Calculated properties

Crystal & Space group & System & Method & Remark & Result & measured \\
\hline
ScInTe3 & R3m & - & r2SCAN meta-GGA & - & mass density 5.29 g/cm3; ΔE vs. competing phases 11 meV atom⁻¹; cohesive energy 3.59 eV per atom & - \\
Sb$_3$O$_7$F & Cmmm, orthorhombic & - & r2SCAN+rVV10 & - & net magnetic moment μ 0.00 μB/atom & - \\
Nd$_2$Zn$_2$In$_3$ & Cmcm, orthorhombic & - & r2SCAN meta-GGA & - & incompressibility 66 GPa & - \\
Ba$_6$ZrO$_8$ & Fm-3m, cubic & - & HSE06 hybrid DFT & - & net magnetic moment μ 0.00 μB/atom & - \\
Ti4Al2CO & P-3m1 & - & r2SCAN meta-GGA & - & mass density 4.25 g/cm3; ΔE vs. competing phases 55 meV atom⁻¹; cohesive energy 5.72 eV per atom; electronic density of states at the Fermi level N(E$_F$) 0.40 per eV per atom & - \\
GdPt$_2$O$_4$ & I4$_1$/a, tetragonal & (100) facet & r2SCAN meta-GGA & - & E$_{vac}$ − E$_F$ 5.66 eV & - \\
ScHf$_3$N & P3m1, trigonal & (10-12) facet & r2SCAN meta-GGA & - & γ$_{surf}$ 1.83 J/m2 & - \\
Pb2La4I3 & P-3m1 & - & rev-vdW-DF2 & - & formation energy per atom -1.05 eV per atom & - \\
Y2MoTe3O12 & Pnma & - & r2SCAN+rVV10, averaged at 300 K & - & average hole effective mass 3.28 mₑ & - \\
scheelite-type TmVO$_4$ & - & - & HSE06 hybrid DFT & 4f levels left out & calculated band gap E$_g$ 4.23 eV & TmVO4 (I41/amd): band gap = 3.7 eV (optical measurement) \\
X2-Sc$_2$SiO$_5$ & C2/c, monoclinic & - & r2SCAN0 & without LO-TO splitting & highest-frequency Γ mode without LO–TO splitting 1051 1/cm & - \\
pyrochlore Gd$_2$Sn$_2$O$_7$ & - & - & r2SCAN meta-GGA & - & mass density 7.67 g/cm3; ΔE vs. competing phases -91 meV atom⁻¹; cohesive energy 5.93 eV per atom & - \\